First-principles data

With PBEsol, we obtain for BaCuHfO4 (I4mm) (at 8 GPa) an a-axis length of 3.730 Å, a c lattice constant of 12.60 Å, a mass density of 8.399 g/cm3 and a nearest-neighbor distance averaged over all atoms of 2.052 Å.
Calculations on RbPbI2Br (P4/mmm, No. 123) (at p = 2 GPa) with PBEsol yield an a-axis length of 6.087 Å, a c lattice constant of 5.657 Å, a mass density of 4.962 g/cm3, a nearest-neighbor distance averaged over all atoms of 3.180 Å, a minimum distance from Rb to its nearest neighbors of 4.155 Å and a longest Rb–X distance (X = first-shell neighbor) of 4.304 Å.
Calculations on Cs3As (cesium arsenide) (Fm-3m, No. 225) (at p = 2 GPa) with LDA yield an a-axis length of 8.223 Å, a mass density of 5.659 g/cm3, a nearest-neighbor distance averaged over all atoms of 3.561 Å and a ⟨dNN⟩ (As site, 8-fold coordination) of 3.561 Å.
Calculations on PtPd3SiGe3 (Pm) (-2% biaxial strain in the (001) plane) with PBE yield an a-axis length of 5.674 Å, a length of lattice vector b of 3.531 Å, a c lattice constant of 6.386 Å, a mass density of 9.868 g/cm3, a nearest-neighbor distance averaged over all atoms of 2.487 Å and a minimum distance from Ge to its nearest neighbors of 2.510 Å.
Calculations on WSnS2Te2 (Imm2, No. 44) (-0.5% isotropic strain within the (100) plane) with PBEsol yield an a-axis length of 7.031 Å, a length of lattice vector b of 8.257 Å, a c lattice constant of 11.31 Å, a mass density of 6.288 g/cm3, a nearest-neighbor distance averaged over all atoms of 2.552 Å and a minimum distance from Sn to its nearest neighbors of 2.621 Å.
Calculations on Na2Sb4O11 (R-3c) (+2% biaxial strain in the (10-10) plane) with r2SCAN yield an a-axis length of 6.188 Å, a c lattice constant of 36.37 Å, a mass density of 5.753 g/cm3, a nearest-neighbor distance averaged over all atoms of 2.037 Å, a minimum distance from Sb to its nearest neighbors of 1.968 Å and a longest Sb–X distance (X = first-shell neighbor) of 2.059 Å.
With PBEsol, we obtain for yavapaiite-type BaGeP2O8 (under uniaxial strain of -1% in the [100] direction) an a-axis length of 7.911 Å, a length of lattice vector b of 5.111 Å, a c lattice constant of 7.730 Å, a mass density of 4.266 g/cm3, a nearest-neighbor distance averaged over all atoms of 1.666 Å and a minimum distance from P to its nearest neighbors of 1.522 Å.
With PBE, we obtain for ZnTe (F-43m) (at 2 GPa) an a-axis length of 6.095 Å, a mass density of 5.660 g/cm3, a nearest-neighbor distance averaged over all atoms of 2.639 Å, a minimum distance from Zn to its nearest neighbors of 2.639 Å, a longest Zn–X distance (X = first-shell neighbor) of 2.639 Å and a (V − V0)/V0 of -4.072 %. Experimentally, ZnTe (sphalerite type, F-43m) at ambient pressure has a density of 5.641 g/cm³ (298 K, X-ray diffraction). Experimentally, ZnTe (zincblende, F-43m) at ambient pressure has a = 6.09 Å (300 K).
Calculations on TlGaSeTe (Fmmm, No. 69) (under uniaxial strain of +1% in the [100] direction) with PBE yield an a-axis length of 6.808 Å, a length of lattice vector b of 11.81 Å, a c lattice constant of 12.05 Å, a mass density of 6.592 g/cm3, a nearest-neighbor distance averaged over all atoms of 2.762 Å and a minimum distance from Tl to its nearest neighbors of 3.404 Å.
With rVV10, we obtain for 1T-CrTe2 an a-axis length of 3.869 Å, a c lattice constant of 6.168 Å, a mass density of 6.380 g/cm3 and a nearest-neighbor distance averaged over all atoms of 2.723 Å. Measurements on it find a = 3.79, c = 6.1 Å (1T, quoted from earlier experiment).
Calculations on Cd2MnS3 (cadmium manganese sulfide) (Imm2, No. 44) with PBEsol yield an a-axis length of 4.052 Å, a length of lattice vector b of 12.10 Å, a c lattice constant of 5.696 Å, a mass density of 4.472 g/cm3, a nearest-neighbor distance averaged over all atoms of 2.424 Å and a minimum distance from S to its nearest neighbors of 2.370 Å.
With r2SCAN, we obtain for MgZnAl4O8 (magnesium zinc aluminum oxide) (Cm, No. 8) an a-axis length of 16.93 Å, a length of lattice vector b of 3.059 Å, a c lattice constant of 5.285 Å, a mass density of 3.974 g/cm3, a nearest-neighbor distance averaged over all atoms of 1.889 Å and a lattice parameter β (conventional cell) of 96.03 deg.
Calculations on DyMn9Ge2 (I41/amd) with PBE yield an a-axis length of 9.929 Å and a c lattice constant of 6.368 Å.
Calculations on SnZnTe2 (I4/mcm) with LDA yield an a-axis length of 7.496 Å, a c lattice constant of 7.214 Å, a mass density of 7.198 g/cm3 and a nearest-neighbor distance averaged over all atoms of 3.013 Å.
Calculations on GeWO5 (I4mm) with PBEsol yield an a-axis length of 5.052 Å, a c lattice constant of 8.814 Å, a mass density of 4.968 g/cm3, a nearest-neighbor distance averaged over all atoms of 1.805 Å, a minimum distance from Ge to its nearest neighbors of 1.812 Å and a longest Ge–X distance (X = first-shell neighbor) of 1.812 Å.
Calculations on Ta2Nb2CN3 (Cm, No. 8) (under uniaxial strain of +3% in the [100] direction) with r2SCAN yield an a-axis length of 10.71 Å, a length of lattice vector b of 3.090 Å, a c lattice constant of 5.403 Å, a mass density of 11.35 g/cm3, a nearest-neighbor distance averaged over all atoms of 2.167 Å and a minimum distance from N to its nearest neighbors of 2.200 Å.
Calculations on HfAg5Sn2 intermetallic (Pmm2, No. 25) (+2% isotropic strain within the (100) plane) with r2SCAN yield an a-axis length of 4.621 Å, a length of lattice vector b of 6.009 Å, a c lattice constant of 5.724 Å, a mass density of 9.981 g/cm3, a nearest-neighbor distance averaged over all atoms of 2.914 Å and a minimum distance from Hf to its nearest neighbors of 2.942 Å.
Calculations on Ni3AsF12 (Im-3m) with PBE+U yield an a-axis length of 7.727 Å.
With PBE, we obtain for a freestanding sheet of NbO2 (niobium oxide) an a-axis length of 2.976 Å, a nearest-neighbor distance averaged over all atoms of 2.082 Å, a thickness between the outermost atoms of 2.354 Å, a minimum distance from Nb to its nearest neighbors of 2.082 Å and a longest Nb–X distance (X = first-shell neighbor) of 2.082 Å.
With r2SCAN, we obtain for HfTaNb4N6 (hafnium tantalum niobium nitride) (Pm, No. 6) an a-axis length of 2.994 Å, a length of lattice vector b of 5.563 Å, a c lattice constant of 7.918 Å, a mass density of 10.45 g/cm3, a nearest-neighbor distance averaged over all atoms of 2.197 Å and a lattice parameter β (conventional cell) of 100.9 deg.
Calculations on CoAg intermetallic (P3m1, No. 156) (spin polarisation off) with PBEsol yield an a-axis length of 2.669 Å, a c lattice constant of 8.680 Å, a mass density of 10.35 g/cm3 and a nearest-neighbor distance averaged over all atoms of 2.491 Å.
Calculations on Ti2SiPb (P-6m2, No. 187) with PBEsol yield an a-axis length of 3.471 Å, a c lattice constant of 7.365 Å, a mass density of 7.152 g/cm3, a nearest-neighbor distance averaged over all atoms of 2.617 Å, a minimum distance from Ti to its nearest neighbors of 2.500 Å and a longest Ti–X distance (X = first-shell neighbor) of 2.500 Å.
Calculations on Cu3Mg2CdSb4 (copper magnesium cadmium antimonide) (P-42m, No. 111) with PBEsol yield an a-axis length of 6.012 Å, a c lattice constant of 6.653 Å, a mass density of 5.792 g/cm3, a nearest-neighbor distance averaged over all atoms of 2.674 Å, a minimum distance from Sb to its nearest neighbors of 2.576 Å and a longest Sb–X distance (X = first-shell neighbor) of 2.901 Å.
Calculations on wurtzite AlN (under uniaxial strain of +2.4% in the [11-20] direction) with PBE yield an a-axis length of 3.131 Å, a c lattice constant of 4.992 Å, a mass density of 3.164 g/cm3, a nearest-neighbor distance averaged over all atoms of 1.905 Å, a minimum distance from N to its nearest neighbors of 1.905 Å and a longest N–X distance (X = first-shell neighbor) of 1.916 Å. As measured, unstrained AlN (hP4, P63mc) has a = 3.11 Å. As measured, unstrained AlN (wurtzite, P63mc) has a density of 3230 kg/m³ (300 K).